According to PBE, K substituting for Cs in CsOs2O6 (I41/amd) (1 in 4) has a substitution energy E_sub of 0.23 eV. At the RPBE level, the (001) face of Al9Ir2 (No. 14) (4.4 Å thick film) shows an average DOS within approximately ±0.2 eV of the Fermi level of 0.498 states/eV per atom. At the PBE level, the (100) surface of B11 TiAg (P4/nmm) (5.8 Å film) shows a surface energy of 1.57 J m⁻². At the AM05 level, a neutral vacant Zn site in ZnHg3Se2Te2 (No. 1) (32-atom cell, μi = μi(pure element)) (remark: doubtful: it includes the strain energy of another functional's geometry) shows a formation energy of 1.97 eV. At the revPBE level, SnGeO4 (No. 5) shows a ΔHf of -1.35 eV per atom. At the PBEsol level, a La atom occupying a Ba lattice site in B1 barium sulfide (6.25% La substitution) (remark: doubtful) shows a cell spin magnetic moment of 0.169 Bohr magnetons and a maximum local spin moment of 0.012 Bohr magnetons. According to HSE06, the (010) face of SiGe3 (No. 44) (19.6 Å thick hydrogen-passivated film) has a calculated Eg of 0.90 eV. According to PBE, Ga substituting for Hg in CdHgTe2 (P3m1) (1 in 9) (remark: doubtful: it includes the strain energy of another functional's geometry) has a substitution energy E_sub of 0.22 eV. According to vdW-DF-cx, Al2ClF5 (No. 139) has a me* of 0.48 mₑ. At the PBEsol0 level, a N atom occupying an O lattice site (site 4 of 4) in zinc metasilicate (ZnSiO3) (No. 44) (5.56% N substitution) (remark: doubtful) shows a calculated largest gap near EF of 3.078 eV. At the PBEsol level, a Cl atom occupying a S lattice site in platinum disulfide (PtS2) (No. 164) (-0.8% biaxial strain in the (0001) plane, 1/18 doping) (remark: doubtful: it includes the strain energy of another functional's geometry) shows a substitution energy E_sub of 0.59 eV. At the PBE level, Hf2ZrSiO8 (No. 47) shows a density ρ of 7.079 g/cc, a mean nearest-neighbour distance of 1.988 Å, an a-axis length of 3.132 Å, a b lattice parameter of 6.667 Å, a length of lattice vector c of 6.788 Å and an average distance from Hf to its 6 nearest neighbors of 2.098 Å. According to LDA, the (010) face of NiPtSi2 (No. 26) (17.2 Å thick film) has a surface energy of 2.45 J m⁻². According to PBE, the (110) surface of B2 ZrRu (Pm-3m) (18.3 Å film) (remark: doubtful: it includes the strain energy of another functional's geometry) has a surface energy of 2.07 J m⁻². According to PBE, the (010) face of RuVO4 (No. 14) (9.5 Å thick film) has an average DOS within approximately ±0.2 eV of the Fermi level of 0.631 states/eV per atom. At the PBEsol level, GaN (C2/m) (remark: doubtful: it relaxed to a cell whose proportions differ from the given one's by over 8%) shows a volume of 11.9 Å³/atom. Experimentally, GaN (P63mc) has a volume of 11.52 Å³/atom (diffraction).